* VBr3 (space group R-3): r2SCAN+rVV10 exfoliation energy 13.3 meV Å⁻², E$_{exf}$ (no vdW term) 2.3 meV Å⁻²
* orthorhombic WYB$_4$(010) slab (space group No. 55): r2SCAN+rVV10 γ$_{surf}$ 3.00 J/m2
* TiGeSi (space group Cmcm), (131) surface: DFT-r2SCAN (remark: on (131), with the saddle 0.25 eV below the gas) r²SCAN barrier height E$_b$ for dissociative chemisorption of gaseous H$_2$O 0.00 eV
* rhombohedral ZrHf$_2$N$_2$ (space group No. 166): DFT-r2SCAN volume 14.1 A^3/atom
* monoclinic In$_9$Ba$_{19}$N$_9$ (space group No. 12): DFT-r2SCAN mass per unit volume 5.38 g/cm³, energy above the convex hull of competing phases 9 meV atom⁻¹, cohesive energy of the solid 3.42 eV per atom, DOS at the Fermi level 0.30 per eV per atom
* La2SnSe (space group I41/amd): DFT-HSE06 calculated VBM–CBM gap 0.00 eV
* rhombohedral Al$_{15}$CoSb$_{12}$As$_4$ (space group No. 160): r2SCAN+rVV10 K$_0$ 61 GPa
* orthorhombic Hf$_2$Sr$_3$O$_7$ (space group No. 68): DD-RSH-CAM with spin-orbit coupling offset of the lowest direct gap above the band gap calculated with DD-RSH-CAM 0.03 eV
* CoNa₄O₃ (space group Cc), (0 0 1) surface plane: r2SCAN+U (remark: with the NH3 split) ΔE$_{ads}$(NH$_3$) at a metal/metalloid cation site -0.99 eV
* cubic Ru$_2$NbTi (space group No. 225): r2SCAN+rVV10 net spin moment 0.00 μB per atom
* triclinic AgC$_6$F$_5$ (space group No. 2): r2SCAN+rVV10 net spin moment 0.00 μB per atom
* ScInTe3 (space group Cmc21): r2SCAN+rVV10 volume 33.0 A^3/atom
* orthorhombic Ni$_4$Sc$_5$Ge$_6$ (space group No. 71): r2SCAN+rVV10 mass per unit volume 6.20 g/cm³, energy above the convex hull of competing phases 9 meV atom⁻¹, cohesive energy of the solid 5.15 eV per atom, DOS at the Fermi level 0.29 per eV per atom
* rhombohedral TaZrC$_2$(10$\bar{1}$4) slab (space group No. 166): BEEF-vdW, on RPBE's structures BEEF-vdW adsorption energy of CO -0.65 eV
* tetragonal ordered Mg$_{0.25}$Zn$_{0.75}$Se (space group No. 121): DFT-r2SCAN volume 23.6 A^3/atom
* triclinic CrTi$_7$O$_{40}$S$_8$ (space group No. 1): DFT-r2SCAN shear modulus 48 GPa, Young's modulus of elasticity 112 GPa
* Ca3TeO6 (space group P21/c): DFT-r2SCAN volume 13.0 A^3/atom
* orthorhombic Zr$_2$HfN (space group No. 36): the RPA on formation and cohesion (on r2SCAN's orbitals) (remark: from hcp Zr) RPA energy of formation ΔE$_f$ -0.96 eV per atom
* orthorhombic HfCs$_2$As$_2$O$_8$ (space group No. 62): DFT-HSE06 calculated smallest valence-to-conduction band separation at the same k-point 5.33 eV
* delafossite CuAlO2 (space group R-3m): DFT-r2SCAN volume 9.9 A^3/atom; vs measured: volume 10.04 Å³/atom (diffraction)
* LaTaN3 (space group Imma), (001) surface: DFT-r2SCAN γ$_{surf}$ 0.35 J/m2
* tetragonal PbCa$_5$Ge$_2$ (space group No. 140): r2SCAN+rVV10 volume 28.7 A^3/atom
* LaHf4N6 (space group Cmcm): DFT-r2SCAN net spin moment 0.00 μB per atom
* Ga4Se3S (space group P63mc): DFT-HSE06 calculated smallest valence-to-conduction band separation at the same k-point 1.99 eV, calculated band-gap energy (incl. SOC) 1.95 eV